## D022 VNi3
SG4 results
minimum optical phonon frequency ω_min at the Γ point (imaginary modes negative): 216.6 cm-1

## InVSe2 [P-6m2], +1.5% shear deformation between [0001] and [1-100]
SCAN results
density of states within about 0.2 eV of the Fermi energy: 0.561 states/eV per atom
Fermi-surface average of vF: 3.578 10⁵ m/s

## h-boron nitride [P63/mmc], -0.5% uniaxial strain parallel to [11-20]
DD-RSH-CAM results
calculated band-gap energy: 6.58 eV
experimental value: unstrained BN (hexagonal, P63/mmc): band gap 5.97 eV (single crystal)

## K2CdSnS4 [I-42m], (110) in-plane biaxial strain of +1%
PBEsol results
remark: without LO-TO splitting
highest-frequency Γ mode without LO–TO splitting: 344 cm-1

## Ba2ZnF6 [P-3m1]
SevenNet-0+D3(BJ) (machine-learned potential) results
minimum optical phonon frequency ω_min at the Γ point (imaginary modes negative): -64.48 cm-1

## Hf2PtS4Se2 [P3m1]
HSE06+D3(BJ) results
calculated band-gap energy: 0.79 eV

## zinc sulfide (ZnS) [P63mc], biaxially strained by +3% in the (0001) plane, cell otherwise fixed
PBEsol results
remark: without LO-TO splitting
highest-frequency Γ mode without LO–TO splitting: 321 cm-1
experimental value: unstrained ZnS (F-43m): highest zone-centre phonon 277.5 cm⁻¹ (16 K, Raman scattering)

## NbZn [P4/mmm]
optB88-vdW results
density of states within about 0.2 eV of the Fermi energy: 0.507 states/eV per atom
Fermi-surface average of vF: 5.729 10⁵ m/s
direction-averaged Drude plasma frequency: 5.705 eV
ωp (basal plane): 6.550 eV
c-axis Drude plasma frequency: 3.442 eV
mean ρ0 × λ over crystal directions: 9.790 10⁻¹⁶ Ω m²